DFT results

formula  symmetry  system  functional  electron band mass [m₀]  experimental value
Zn2SeS  P-4m2  4 + 4 superlattice  HSE06  0.16  -
MgCdZnHgSe4  Pm, #6  m/n superlattice, m = 2, n = 2  GLLB-SC  0.11  -
IrSnSe  P21/c, #14  -  r2SCAN+SOC  1.84  -
BaSrMg2P2H2  P3m1, #156  m/n superlattice, m = 2, n = 2  LDA  0.39  -
wurtzite gallium(III) nitride  -  -  vdW-DF-cx  0.15  electron mass 0.2 m_e (wurtzite)
Hf2SiGeO8  I-4m2, #119  m/n superlattice, m = 1, n = 1  PBEsol  0.55  -
wurtzite zinc sulphide  P63mc, #186  -  BLYP+U  0.16  electron mass 0.28 m_e (experimental value quoted from Madelung's 1992 compilation)
MgZnC2N4  R-3m, #166  m/n superlattice, m = 2, n = 2  HSE06  1.05  -